Simulation summary

[r2SCAN+U] Li2FeCl4 [Imma]: volume per atom = 20.0 Å³/atom
[DFT (r2SCAN)] IrBaF6 [R-3m]: volume per atom = 14.7 Å³/atom; vs experiment: IrBaF6 (R-3): volume 14.38 Å³/atom (293 K, diffraction)
[DFT (r2SCAN)] Sc5TeSe4 [Immm]: volume per atom = 21.4 Å³/atom
[r2SCAN+rVV10] Bi2Mg2Sr [I4/mmm]: volume per atom = 30.6 Å³/atom